Calculated properties

Within r2SCANh, HoTa3O9 [P21/m] is found to have an atomic volume of 12.2 A^3/atom.

Within HSE06, Zn3Hf2O7 [Cmc21] is found to have an atomic volume of 11.4 A^3/atom.

Within r2SCAN, La3Mg2Ga9 [Immm] is found to have an atomic volume of 21.0 A^3/atom.

K2CuF4 [Cmce] was studied in r2SCAN+U, where its atomic volume equals 15.5 A^3/atom. In the lab, it shows a volume of 15.85 Å³/atom (diffraction).

Within r2SCAN, MgZrBi [P4/nmm] is found to have an atomic volume of 24.4 A^3/atom.

Ca2Al3Sn [R-3m] was studied in r2SCAN, where its atomic volume equals 22.6 A^3/atom.

Ba2CuIrO6 [I4/m] was studied in r2SCAN, where its atomic volume equals 13.3 A^3/atom.

Within r2SCAN+rVV10, Zr2(AsO4)2(SO4) [Pc] is found to have an atomic volume of 15.2 A^3/atom.

Within HSE06+D3, AlTe [P63/mmc] is found to have an atomic volume of 29.5 A^3/atom.

Within r2SCAN+rVV10, La3NiCl3 [Pm-3m] is found to have an atomic volume of 28.5 A^3/atom.

MoAl4 [Cm] was studied in r2SCAN, where its atomic volume equals 15.8 A^3/atom.

Ca3Ga2N4 [C2/c] was studied in r2SCAN, where its atomic volume equals 13.6 A^3/atom.

Sc5Ge2Bi2 [Cmce] was studied in r2SCAN, where its atomic volume equals 22.8 A^3/atom.

δ-Gd2Si2O7 [Pnma] was studied in r2SCAN, where its atomic volume equals 13.2 A^3/atom. In experiments on Gd2Si2O7 (P-1), the volume is 12.29 Å³/atom (diffraction).

double perovskite Ba2MgTeO6 was studied in HSE06, where its atomic volume equals 13.4 A^3/atom.

Within r2SCAN, Ni3AlO6 [R3] is found to have an atomic volume of 8.9 A^3/atom.

CaLaGe2 [Amm2] was studied in r2SCAN, where its atomic volume equals 25.8 A^3/atom.

MgPd7Au4 [P4/mmm] was studied in r2SCAN, where its atomic volume equals 15.9 A^3/atom.

KScMo2O8 [P-3m1] was studied in r2SCAN, where its atomic volume equals 17.4 A^3/atom.

Within r2SCAN+U, Sr2CrNbO6 [P63/mmc] is found to have an atomic volume of 12.6 A^3/atom.

Within HSE06, NaBC [P63/mmc] is found to have an atomic volume of 9.4 A^3/atom.

Within r2SCAN+rVV10, SrGeF6 [R-3] is found to have an atomic volume of 14.1 A^3/atom.

Within r2SCAN, cubic MgSiO3 perovskite is found to have an atomic volume of 8.5 A^3/atom. In the lab, MgSiO3 (Pbca) shows a volume of 10.41 Å³/atom (diffraction).

Within r2SCAN0, X2-Sc2SiO5 is found to have an atomic volume of 11.6 A^3/atom.